Simulation summary

PbMgO2 (P4mm) was studied in MS2, where its harmonic average of the effective mass of holes over crystal directions equals 0.894 m_0. AlYN2 (P-6m2) was studied in LDA, where its harmonic average of the effective mass of holes over crystal directions equals 0.262 m_0. Within AM05, BiAgO2 (C2/m) is found to have a harmonic average of the effective mass of holes over crystal directions of 1.431 m_0. YGa6InN8 (P-42m) was studied in PBE, where its harmonic average of the effective mass of holes over crystal directions equals 1.372 m_0. Within PBEsol, titanium dioxide-II is found to have a harmonic average of the effective mass of holes over crystal directions of 1.515 m_0, a G_Hill of 88.05 GPa, a VRH Young's modulus of 233.5 GPa, a Voigt-Reuss-Hill Poisson ratio ν_VRH of 0.326 and an aggregate compressional wave velocity VP of 8.839 km/s. Measurements on TiO2 (P42/mnm) find a longitudinal speed of sound of 9.26 km/s (Voigt-Reuss-Hill average of measured elastic constants). Measurements on TiO2 (anatase, I41/amd) find a hole mass of 0.8 m_e (298 K). Measurements on TiO2 (phase not stated) find a shear modulus of 111 GPa, a Young's modulus of 290 GPa (ceramic) and a Poisson's ratio of 0.28 (polycrystal, 298 K). TiGeSiN4 (Pm) was studied in PBE, where its harmonic average of the effective mass of holes over crystal directions equals 1.123 m_0. VTaO5 (Pm) was studied in r2SCAN, where its harmonic average of the effective mass of holes over crystal directions equals 1.934 m_0. Br2Cl3F3 (Cm) (+2.25% biaxial strain in the (001) plane) was studied in PBE+D3(BJ), where its harmonic average of the effective mass of holes over crystal directions equals 3.545 m_0, its total energy per atom referenced to zero strain equals 0.441 meV atom⁻¹ and its mean in-plane stress (negative in compression) equals 0.292 GPa. HfZr3O8 (C2/c) was studied in PBE (remark: doubtful), where its harmonic average of the effective mass of holes over crystal directions equals 1.588 m_0. Within mBJ, Zr2HfPb3O9 (P4/mmm) (remark: doubtful) is found to have a harmonic average of the effective mass of holes over crystal directions of 1.971 m_0. Within PBE, Zr3GeO8 (Pmmm) is found to have a harmonic average of the effective mass of holes over crystal directions of 2.163 m_0, a G_Hill of 91.29 GPa, a VRH Young's modulus of 236.4 GPa, a Voigt-Reuss-Hill Poisson ratio ν_VRH of 0.295 and an aggregate compressional wave velocity VP of 7.690 km/s. Within PBEsol, AlBi2LaO6 (R3) (remark: doubtful) is found to have a harmonic average of the effective mass of holes over crystal directions of 2.337 m_0.